{"compound": "rock-salt CaSe", "system": "+1.5% [110] uniaxial strain", "method": "GW (G₀W₀@PBE)", "calculated energy band gap [eV]": 3.69, "measured": "unstrained CaSe (Fm-3m): band gap = 3.85 eV"}
{"compound": "GeSn₅N₈", "space_group": "Pm", "system": "+3% isotropic strain within the (001) plane", "method": "MACE-MPA-0 (machine-learned potential)", "total energy per atom referenced to zero strain [meV atom⁻¹]": 15.92, "mean in-plane stress σ∥ (positive = tensile) [GPa]": 5.180}
{"compound": "GeSi₂O₆", "space_group": "C2", "system": "ε = +1.5% along [001], all other strain components zero", "method": "DFT-PBEsol", "average electron effective mass [m_0]": 0.54}
{"compound": "CdSn₅S₆", "space_group": "Pm", "system": "-1.5% isotropic strain within the (010) plane", "method": "r2SCAN+rVV10", "first-shell S bond distance (max.) [angstrom]": 3.167, "strain perpendicular to the (010) plane [%]": 0.864}
{"compound": "ZrGeO₄", "space_group": "Pmc2₁", "method": "DFT-PBE", "average electron effective mass [m_0]": 0.47}
{"compound": "Sc₂PbTiO₆", "space_group": "P4/mmm", "method": "DFT-PBE", "formation energy from the elements [eV per atom]": -2.16}
{"compound": "cubic KPbCl₃", "method": "WC", "average electron effective mass [m_0]": 0.26}
{"compound": "MnAl2Te4", "space_group": "I-42m", "system": "+1.8% shear strain between [001] and [100]", "method": "DFT-PBEsol", "net magnetization [Bohr magnetons per atom]": 0.00}